Compound, lab value, Functional, Volume [Å³/atom]
alamosite (PbSiO₃), volume 14.79 Å³/atom (diffraction), revPBE, 16.5